crystal; space group; system; functional; remark; result; experiment
BrSbSr2; R-3m, #166; -; DFT (r2SCAN); -; volume 37.1 Å³ per atom; -
F8TiZr3; R3m, #160; -; HSE06+D3; -; volume 13.4 Å³ per atom; -
NbPd6Sn; P4/mmm, #123; -; DFT-PBEsol; -; formation energy -0.49 eV per atom; -
Ga2MgN4Si; I-42m, #121; -; DFT-PBEsol; -; "lowest optical phonon at the zone centre (negative if imaginary) 205.7 cm⁻¹; mean electronic relative permittivity 5.176; long-wavelength refractive index (mean over directions) 2.275; birefringence (extraordinary less ordinary index) 0.019"; -
C40 CrSi2; P6222; -2% biaxial strain in the (0001) plane; hybrid DFT (HSE06); -; volume 11.1 Å³ per atom; unstrained CrSi2 (P6422): volume = 12.02 Å³/atom (diffraction)
MnP-type NiSi; Pnma; +3% biaxial strain in the (001) plane; hybrid DFT (HSE06); -; volume 12.2 Å³ per atom; unstrained NiSi (Pnma): volume = 12.09 Å³/atom (diffraction)
Cs2H4Mg; I4/mmm, #139; +2.4% biaxial strain in (100), no Poisson relaxation; MACE-MPA-0 (machine-learned potential); -; "energy relative to the unstrained cell 3.394 meV/atom; mean in-plane stress, positive in tension 1.082 GPa"; -
AgGa2NaTe4; I-4, #82; -; DFT (r2SCAN); -; volume 32.4 Å³ per atom; -
CdSTe2Zn2; I-4m2, #119; +3% [001] uniaxial strain; hybrid DFT (HSE06); -; lowest optical phonon at the zone centre (negative if imaginary) 41.68 cm⁻¹; -
Sr2CdSe2F2; P-4m2; on the lattice of Ba2CdSe2F2; DFT-PBEsol; without LO-TO splitting; highest zone-center phonon 262 cm⁻¹; -
Ni8Sn; I4/mmm, #139; -1.5% equibiaxial strain in (001); DFT (r2SCAN); without LO-TO splitting; highest zone-center phonon 289 cm⁻¹; -
C2H3AgClN; P21/m, #11; at a pressure of 4.5 GPa; r²SCAN+D3(BJ); -; "lattice constant a 3.501 Å; lattice constant b 5.705 Å; lattice constant c 8.910 Å; density 3.467 g/cm³; mean distance to the nearest neighbour 1.380 Å; shortest distance from Cl to its first shell of neighbours 2.367 Å"; -
InO2SZr4; P-6m2, #187; -; hybrid DFT (HSE06); -; density of states within about 0.2 eV of the Fermi level 0.408 states/eV per atom; -
BIn4Sb5; Imm2, #44; -0.5% equibiaxial strain in (001); hybrid DFT (HSE06); -; "energy relative to the unstrained cell 0.379 meV/atom; mean in-plane stress, positive in tension -0.395 GPa"; -
S4Sc4SeTe; C2/m, #12; -; hybrid DFT (HSE06); -; calculated band gap 2.03 eV; -
Al2GaInO6; R-3, #148; -1% [0001] uniaxial strain; DFT-PBEsol; -; "energy relative to the unstrained cell 0.841 meV/atom; uniaxial stress, positive in tension -2.551 GPa"; -
Cd3Zn4S6Se; R3m; -; DFT-PBEsol; -; electron effective mass 0.13 electron masses; -
Co3Mn; Pm-3m, #221; -; PET-OMat-S (machine-learned potential); -; volume 10.3 Å³ per atom; -
As2GePb; I-42d, #122; -; PET-MAD-S 1.6 (machine-learned potential); doubtful: it relaxed to a cell whose proportions differ from the given one's by over 8%; lowest optical phonon at the zone centre (negative if imaginary) 28.72 cm⁻¹; -
ReS3TeW; P3m1, #156; -; r²SCAN+D3(BJ); -; volume 19.2 Å³ per atom; -
Sc2TiN3; I4/mmm; -; DFT (r2SCAN); -; density of states within about 0.2 eV of the Fermi level 0.220 states/eV per atom; -
Hg3Te4Zn; Pm, #6; -3.6% [100] uniaxial strain; DFT (LDA); -; calculated band gap 0.00 eV; -
MgN2Zr; R-3m, #166; at a pressure of 10 GPa; DFT-PBEsol; -; long-wavelength refractive index (mean over directions) 2.995; -
Nb2Mo3Al; R-3m; -; DFT-PBEsol; -; "density of states within about 0.2 eV of the Fermi level 0.488 states/eV per atom; shear modulus (Hill average) 88.18 GPa; Young's modulus (Hill average) 232.7 GPa; elastic constant C11 355.7 GPa; elastic constant C12 199.0 GPa; elastic constant C13 118.9 GPa"; -